Calculated properties

We ran PBE on BaCd2P2 (P-3m1) (-2.4% biaxial strain in the (0001) plane, other dimensions held) and found that its lowest ω_opt(Γ) (< 0 if imaginary) is 69.77 cm⁻¹.

When a sheet of C (+4.8% uniaxial strain in its plane, at right angles to a shortest lattice vector) is calculated with PBE, the calculated band gap E_g is 0.00 eV.

We ran PBEsol on Ga4AlP5 (R3m) (remark: without LO-TO splitting) and found that its highest optical phonon frequency at Γ is 450 cm⁻¹.

When C2Ge3Si3 (Cm) is calculated with PET-OMAD-S (machine-learned potential), the E_form is 0.32 eV per atom.

We ran PBE+D3 on AgHZnP2O7 (P-1) and found that its conduction-band effective mass is 0.48 mₑ.

When NbMo2ReS8 (P-6m2) (-0.75% biaxial strain in the (0001) plane) is calculated with PBE+D3(BJ), the V/N is 17.3 Å³/atom.

When CdZnSSe (Pmm2) (-0.8% biaxial strain in the (001) plane) is calculated with Stillinger-Weber (force field), the V/N is 23.5 Å³/atom.

When YAu2Cd (Fm-3m) is calculated with MACE-MPA-0 (machine-learned potential) (remark: without LO-TO splitting), the highest optical phonon frequency at Γ is 124 cm⁻¹.

We ran PBE on MnAuNiIn (P-43m) (remark: doubtful: it includes the strain energy of another functional's geometry) and found that its E_form is 0.00 eV per atom.

When GaScO3 (R-3) (on the lattice of GaAlO3) is calculated with HSEsol, the calculated band gap E_g is 6.78 eV.

We ran PBE on CoRh (C2/m) (on the lattice of RuRh) and found that its total magnetic moment per atom is 1.26 μ_B/atom.

When wurtzite ZnTe (P63mc) (+1.6% biaxial strain in the (0001) plane) is calculated with PBE+D3(BJ), the energy difference ΔE with respect to the unstrained lattice is 4.064 meV per atom and the average in-plane stress (tensile positive) is 1.607 GPa.

When cubic SrTiO3 (Pm-3m) (+2.4% uniaxial strain along [110]) is calculated with PBE, the V/N is 12.3 Å³/atom. As measured, unstrained SrTiO3 (Pm-3m) has a volume of 11.85 Å³/atom (diffraction).

We ran PBEsol on Hg2SeTe (P3m1) (on the lattice of Cd2SeTe) (remark: doubtful) and found that its elastic stiffness constant C44 is 10.50 GPa, its polycrystalline Poisson's ratio ν (Hill average) is 0.389, its polycrystalline longitudinal sound velocity is 2.845 km/s, its transverse sound velocity v_t of the polycrystalline aggregate is 1.211 km/s and its Debye temperature derived from elastic moduli is 129.6 K.

We ran GW (G0W0 from PBE) on zinc-blende GaN (F-43m) (+1.6% biaxial strain in the (001) plane) and found that its calculated band gap E_g is 2.70 eV. Experiment gives unstrained GaN (cubic, F-43m) a band gap of 3.3 eV.

When Pt4GeSi3 (Pmc2_1) (-1% uniaxial strain along [010]) is calculated with r2SCAN, the V/N is 15.4 Å³/atom.